| Crystal | Symmetry | Theory | Result | experiment |
|---|---|---|---|---|
| rubidium thorium fluoride Rb₂ThF₆ | P6̄2m | r2SCAN0 | theoretical band gap Eg 10.01 eV | - |
| radium iron palladium oxide Ra₂FePdO₆ | P2/c | r2SCAN+U | largest local moment 3.24 μ_B; magnetic polarization J 0.00 T; energy by which FM order is favored over the best competing order -84 meV per magnetic atom | - |
| GdAlGeH | P3m1 | DFT-r2SCAN | formation energy per atom -0.49 eV atom⁻¹ | - |
| BN | Imm2 | DFT-r2SCAN | ion-clamped dielectric constant (r²SCAN) 2.48 | BN (F-43m): electronic permittivity = 4.5 |
| Ba4P2O | Cmce | r2SCAN+rVV10 | theoretical band gap Eg 1.20 eV | - |
| Al2SiO5 | C2/c | DFT-PBE | net spin moment 0.00 μ_B/atom | - |
| Na2CoS2 | P42/nmc | r2SCAN+rVV10 | formation energy per atom -0.73 eV atom⁻¹ | - |
| Sc₄Mg₄B₆O₅ | R3̄m | DFT-PBE | formation energy per atom -1.83 eV atom⁻¹ | - |
| lithium iron oxide Li₃Fe₂O₈ | C2 | DFT-PBE | formation energy per atom -1.27 eV atom⁻¹ | - |
| Mn₂Nb(CN)₈ | P422 | DFT-r2SCAN | density 1.66 g cm⁻³; decomposition energy ΔEd (compound minus competing phases) 432 meV atom⁻¹; cohesion energy 5.75 eV atom⁻¹ | - |
| MgAuGa | P-62m | DFT-r2SCAN | compression modulus 86 GPa | - |
| 4H-SnS2 | P63mc | rev-vdW-DF2 | net spin moment 0.00 μ_B/atom | - |
| potassium iron fluoride K₄Fe₃F₁₂ | R3̄m | r2SCAN+U | formation energy per atom -2.87 eV atom⁻¹ | - |
| M'-GdTaO₄ | - | DFT-PBE | net spin moment 0.00 μ_B/atom | GdTaO4 (C2/c): saturation moment per atom = 1.147 μB (powder, saturating magnetisation at 2 K and 9 T) |
| orthorhombic CsPbBr3 | Pnma | HISS | theoretical electronic band gap at the HISS level 2.85 eV; theoretical HISS minimum direct gap minus fundamental gap 0.00 eV | - |
| Ag₂BaGeS₄ | I4̄2m | DFT-r2SCAN | V/N 23.7 Å³/atom | volume = 23.36 Å³/atom (diffraction) |
| NaPbBiCl6 | P-6 | r2SCAN+rVV10 | formation energy per atom -1.43 eV atom⁻¹ | - |
| titanium oxide TiO₂ | C2/m | DFT-r2SCAN | density 3.38 g cm⁻³; decomposition energy ΔEd (compound minus competing phases) 65 meV atom⁻¹; cohesion energy 6.72 eV atom⁻¹ | TiO2 (rutile, P42/mnm): cohesive energy = 458 kcal/mol, or 6.62 eV per atom; TiO2 (tetragonal): density = 4.25 g/cm³ (theoretical (fully dense)) |
| cesium lead oxide Cs₂PbO₃ | Cmcm | G0W0 from r2SCAN | offset of the lowest direct bandgap above the fundamental bandgap in one-shot GW before excitonic corrections 0.06 eV | - |
| radium lanthanum tantalum oxide Ra₂LaTaO₆ | R3 | r2SCANh | theoretical minimum direct energy gap 5.05 eV; density 8.19 g cm⁻³; decomposition energy ΔEd (compound minus competing phases) 152 meV atom⁻¹ | - |
| Ba-Pd-Al compound BaPd₃Al₂ | P6/mmm | DFT-r2SCAN | V/N 19.3 Å³/atom | - |
| lithium bismuth oxide Li₃BiO₃ | P3̄ | DFT-HSE06 | V/N 15.9 Å³/atom | Li3BiO3 (P-1): volume = 12.51 Å³/atom (diffraction) |
| cesium manganese rhenium chloride CsMnReCl₇ | P3m1 | r2SCAN with spin-orbit coupling in second variation | μ_orb of the most magnetic atom (r2SCAN) 0.000 μ_B | - |
| KNaLa2O4 | I-4m2 | DFT-r2SCAN | V/N 17.3 Å³/atom | - |
| bismuth magnesium fluoride BiMgF₇ | C2/c | DFT-r2SCAN | net spin moment 0.00 μ_B/atom | - |
| lithium vanadium oxide LiV₂O₄ | P2/m | r2SCAN+U | net spin moment 0.00 μ_B/atom | - |
| rubidium gallium chromium fluoride RbGaCrF₄ | Cm | r2SCAN+U | formation energy per atom -2.43 eV atom⁻¹ | - |
| HgPt(CN)₂ | Immm | r2SCAN+D4 | formation energy per atom 0.47 eV atom⁻¹ | - |
| Li-Pt compound LiPt | P2₁3 | DFT-PBE | theoretical band gap Eg 0.00 eV | - |
| iron cobalt hydride FeCo₂H₂ | P6₃/mmc | DFT-PBE | formation energy per atom 0.00 eV atom⁻¹ | - |
| nickel iron vanadium oxide NiFe₂VO₆ | P2₁ | DFT-r2SCAN | density 5.33 g cm⁻³; decomposition energy ΔEd (compound minus competing phases) 51 meV atom⁻¹; cohesion energy 5.42 eV atom⁻¹ | - |
| MnFeCu2P2 | P4222 | DFT-r2SCAN | largest local moment 3.37 μ_B; magnetic polarization J 0.00 T; absolute spin polarisation at the Fermi level 0.0 %; energy by which FM order is favored over the best competing order -182 meV per magnetic atom | - |